monoclinic PdFe2Br8 (space group C2/m, no. 12)
functional: r²SCAN+U+rVV10
energy of formation: -0.5 eV per atom

monoclinic Pt4Se3Cl2 (space group C2/c, no. 15), start: r²SCAN
functional: G0W0 from r²SCAN
least direct gap by G0W0 from r2SCAN: 1.43 eV
excess of the least direct gap over the band gap by G0W0 from r2SCAN: 0.00 eV

trigonal Cr2LiK3O8 (space group P-3m1, no. 164), ion: K, by: vacancy, directions: 3
functional: a learned potential (on structures that it relaxed and DFT didn't)
migration barrier for K by vacancies in all three directions, by a learned potential: 1.19 eV

Hf2I3Br (space group P21/m)
functional: r²SCAN+rVV10
volume: 30 Å³ per atom

LiCoGaH5 (space group P4/nmm)
functional: hybrid DFT (HSE06)
calculated band gap: 0.1 eV

CaReO3 (space group Cmcm)
functional: DFT (r2SCAN)
energy of formation: -2.4 eV per atom

KN3 (space group C2/m)
functional: DFT (r2SCAN)
density: 2.02 g/cm³
energy above competing phases: 23 meV/atom
lab value: KN3 (body-centred tetragonal, I4/mcm): density = 2.04 g/cm³

NaTiF5 (space group P21/c)
functional: r²SCAN+rVV10
energy of formation: -3.5 eV per atom

Na2LiLuBi2 (space group P-4m2)
functional: hybrid DFT (HSE06)
calculated least direct gap: 1.78 eV
calculated band gap with spin-orbit coupling: 1.26 eV

2H-NbLiSe2
functional: DFT (r2SCAN)
density: 5.87 g/cm³
cohesive energy: 4.51 eV/atom

Cs2HgCl2 (space group P4/nmm)
functional: hybrid DFT (HSE06)
calculated band gap: 0.8 eV

monoclinic Nb4GeAs3 (space group C2, no. 5)
functional: DFT (r2SCAN)
calculated band gap: 0.0 eV

orthorhombic TaCsS3 (space group Cmc2_1, no. 36)
functional: r²SCAN+rVV10
calculated least direct gap: 0.63 eV

orthorhombic Ni2K3F8 (space group Pmma, no. 51)
functional: hybrid DFT (HSE06)
calculated least direct gap: 2.61 eV
density: 3.25 g/cm³

ilmenite cadmium metastannate
functional: DFT (r2SCAN)
energy of formation: -1.6 eV per atom

Rb2NaP (space group P63/mmc)
functional: r²SCAN+rVV10
density: 2.82 g/cm³
energy above competing phases: -17 meV/atom
cohesive energy: 1.96 eV/atom

rhombohedral Sr8K2O9 (space group R-3m, no. 166)
functional: DFT (r2SCAN)
volume: 19 Å³ per atom

monoclinic La2SrSe4 (space group P2/m, no. 10)
functional: HSEsol
net moment: 0.0 μB per atom

monoclinic titanium(IV) oxide (space group Cm, no. 8)
functional: DFT (r2SCAN)
calculated least direct gap: 2.89 eV
lab value: TiO2 (anatase, I41/amd): smallest direct gap = 3.98 eV (experiment quoted from earlier work)

tetragonal EuLiOSe (space group P4/nmm, no. 129)
functional: DFT (r2SCAN)
remark: the magnetic order is undecided
net moment: 1.5 μB per atom

Ag2PtCl6 (space group R-3)
functional: optB86b-vdW
density: 5.12 g/cm³
energy above competing phases: -60 meV/atom

Y4PdGa12 (space group Im-3m)
functional: DFT (r2SCAN)
net moment: 0.0 μB per atom

orthorhombic Ni5SrSi3 (space group Cmcm, no. 63)
functional: DFT (r2SCAN)
net moment: 0.0 μB per atom

rhombohedral Lu2Po3 (space group R-3m, no. 166)
functional: HSE06+D3
energy of formation: -1.2 eV per atom

Cu2Sb-type MnZnSb (space group P4/nmm)
functional: r²SCAN+rVV10
net moment: 1.2 μB per atom

cubic Be2Os (space group Fd-3m, no. 227)
functional: DFT-PBE
energy of formation: -0.3 eV per atom

orthorhombic Zn2Cu5O8 (space group Immm, no. 71)
functional: DFT (r2SCAN)
largest atomic moment: 0.40 μB
magnetisation: 0.06 T
size of the spin polarisation at Fermi level: 23 %
lead of parallel spins over the best other order: 0.0 meV per magnetic atom

orthorhombic AgK3Cs2As2 (space group C222_1, no. 20), start: r²SCAN
functional: GW (G0W0 from r²SCAN)
calculated band gap: 1.2 eV

27R-carborundum
functional: DFT-PBE
density: 3.17 g/cm³
energy above competing phases: -204 meV/atom
cohesive energy: 6.41 eV/atom
lab value: density = 3.21 g/cm³ (27R); SiC (zincblende, F-43m): cohesive energy = 6.15 eV per atom

trigonal Mn2LiF6 (space group P321, no. 150)
functional: r²SCAN+U
density: 3.76 g/cm³
energy above competing phases: 7 meV/atom

monoclinic Li9Ge2 (space group C2/m, no. 12)
functional: a learned potential, on a structure that the potential relaxed and DFT didn't
volume by a learned potential, on a structure that it relaxed and DFT didn't: 15.44 Å³ per atom
formation energy by a learned potential, on a structure that it relaxed and DFT didn't: -0.282 eV per atom
energy above rivals by a learned potential, on a structure that it relaxed and DFT didn't: 23 meV per atom

LuFeBe4 (space group P-6m2), no spin
functional: DFT (r2SCAN)
calculated band gap: 0.0 eV